crystal  space group  functional  bulk modulus [GPa]  measured
AlSb3Nb4O16  P1  MACE-MPA-0 (machine-learned potential)  22  -
barium antimonate  C2/m  HISS  94  -
Cd6HfO8  Fm-3m  GGA-PBEsol  126  -
BiGaO4  Cmmm  HISS  213  -
Mg3LaAl8  P3m1  MACE-MPA-0 (machine-learned potential)  64  -
sodium hexafluorotantalate  Fm-3m  GGA-PBEsol  24  bulk modulus = 14.47 GPa (high-pressure powder diffraction)
TiTaN2  Pmma  MACE-MPA-0 (machine-learned potential)  319  -
BiNbO4  I41/amd  PET-OMAD-S (machine-learned potential)  117  -